Simulation summary

Compound  Symmetry  Case  Functional  Remark  Result  measured
SnGe2SiO8  Imm2, No. 44  -  GGA-PBE  doubtful: it includes the strain energy of another functional's geometry  ΔHf -1.8 eV/atom  -
Sr2HfSnO6  P4/mmm  at 2.5 GPa  GGA-PBEsol  -  a-axis length 5.729 angstrom; lattice parameter c 4.075 angstrom; mass density 7.058 g/cc; mean nearest-neighbour (NN) spacing 2.195 angstrom; mean distance between the hafnium site and the 6 closest atoms 2.031 angstrom  -
CdZn3Te4  Cm  at 12 GPa  GLLB-SC  -  effective mass of electrons 0.24 m_e  -
SnSSe  -  two-dimensional structure  HSE  doubtful  VBM depth below vacuum 6.5 eV  -
WTiO4  I-4m2  -1% biaxial strain in the (001) plane  PET-MAD-S 1.6 (machine-learned potential)  -  atomic volume 11 Å3/atom  -
SnZrPbSrO6  Pm, No. 6  -  SevenNet-l3i5 (machine-learned potential)  -  incompressibility 126 GPa  -
Zr4CN3  Pm-3m, No. 221  at 7.5 GPa  GGA-PBE  -  average DOS within approximately ±0.2 eV of the Fermi level 0.283 states/eV per atom  -
Sn2LaKO6  P4/mmm, No. 123  +4.5% shear strain between [110] and [001]  GGA-PBEsol  -  E_strained − E_unstrained 6.459 meV/atom; shear stress σs 3.528 GPa  -
SnCd2S2Te  Imm2, No. 44  -  GGA-PBEsol  -  ΔHf -0.4 eV/atom  -
Sn2CaSrO6  P4/mmm, No. 123  -  rigid-ion Morse (force field)  -  lowest zone-center optical phonon frequency (negative if imaginary) -36.23 cm-1  -
RuO2  P42/mnm, No. 136  -  LAK  -  total DOS at the Fermi energy 0.450 states/eV per atom  -
Cr3Si-type Mo3Si  -  -  GGA-PBEsol  -  lowest zone-center optical phonon frequency (negative if imaginary) 146.3 cm-1  -
ZrHfSrBaO6  Pmmm, No. 47  +1% uniaxial strain along [001]  PET-OMat-S+D3(BJ) (machine-learned potential)  -  E_strained − E_unstrained 1.057 meV/atom; longitudinal stress in uniaxial tension (+) or compression (−) 2.321 GPa  -
InAlO3  R3m  -  AM05  -  effective mass of electrons 0.25 m_e  -
Co3Mn  P-6m2, No. 187  -  LDA  -  average DOS within approximately ±0.2 eV of the Fermi level 1.384 states/eV per atom; mean magnitude of the group velocity on the Fermi surface 2.680 10⁵ m/s; spin polarisation near the Fermi level 8.21 %; highest spin magnetic moment among all atomic sites 1.108 μB  Co0.75Mn0.25 (alloy, Fm-3m): ordered moment = 0.6 μB (for Co, average moment)
VS2  Pbcn  -  r²SCAN  -  average DOS within approximately ±0.4 eV of the Fermi level 0.619 states/eV per atom  -
LaYAl2O6  P4/mmm  -  HSE  -  calculated minimum vertical band gap 5.054 eV  -
Ti3Si3N8  R3  -  GGA-PBEsol  -  mass density 3.653 g/cc; mean nearest-neighbour (NN) spacing 1.783 angstrom; a-axis length 9.484 angstrom; lattice parameter c 5.950 angstrom; mean distance between the titanium site and the 4 closest atoms 1.896 angstrom  -
CuBa2TeSe6  I4/m, No. 87  at 0.5 GPa  GGA-PBEsol  -  average DOS within approximately ±0.2 eV of the Fermi level 0.242 states/eV per atom  -
In3PSb2  I-4m2, No. 119  on the lattice of In3AsSb2  GGA-PBE  -  mean nearest-neighbour (NN) spacing 2.780 angstrom; mean distance between the phosphorus site and the 4 closest atoms 2.691 angstrom  -
AlTi  Pnma, No. 62  -  r²SCAN  -  calculated electronic band gap 0.0 eV  AlTi (phase not stated): band gap = 0 eV (metallic, no gap)
TiO2  P3221  -1.2% biaxial strain in the (11-20) plane  Buckingham (force field)  -  E_strained − E_unstrained 1.085 meV/atom; average in-plane stress (σxx + σyy)/2 (tensile > 0) -0.662 GPa  -
Al4InAs3Sb2  R3m, No. 160  -  PET-OMat-S (machine-learned potential)  -  lowest zone-center optical phonon frequency (negative if imaginary) 36.70 cm-1  -
TiHfSi2  P21/m, No. 11  +2.4% biaxial strain in the (001) plane, other dimensions held  GGA-PBEsol  -  average DOS within approximately ±0.2 eV of the Fermi level 0.289 states/eV per atom; E_strained − E_unstrained 19.72 meV/atom; average in-plane stress (σxx + σyy)/2 (tensile > 0) 8.132 GPa  -
Hf2CN  P4/mmm, No. 123  -2.4% biaxial strain in the (001) plane  GGA-PBEsol  -  atomic volume 11 Å3/atom  -
Ag3NaI4  P-43m, No. 215  +1.5% biaxial strain in the (001) plane, other dimensions held  HSE06@PBE  -  calculated electronic band gap 2.9 eV  -
TaZrSi4  F222, No. 22  on the lattice of TiTaSi4  LDA  -  mean nearest-neighbour (NN) spacing 2.512 angstrom; mean distance between the zirconium site and the 14 closest atoms 2.814 angstrom  -
Co4NbW  F-43m, No. 216  -  GGA-PBEsol  -  atomic volume 12 Å3/atom  -
GaRhLi2  F-43m, No. 216  -  PET-MAD-S 1.6 (machine-learned potential)  -  atomic volume 13 Å3/atom  volume = 13.72 Å³/atom (diffraction)
In2Mg2O5  P63/mmc, No. 194  -  GGA-PBE  -  ΔHf -2.0 eV/atom  -
cubic NbKO3  -  -  GGA-PBE  -  ΔHf -2.5 eV/atom  NbKO3 (orthorhombic perovskite, Amm2): formation enthalpy = -1336 kJ/mol (powder, 298 K, oxide melt solution calorimetry with thermochemical cycle)
AlBAsSb  R3m, No. 160  -  SCAN  -  average DOS within approximately ±0.2 eV of the Fermi level 0.304 states/eV per atom; mean magnitude of the group velocity on the Fermi surface 9.671 10⁵ m/s  -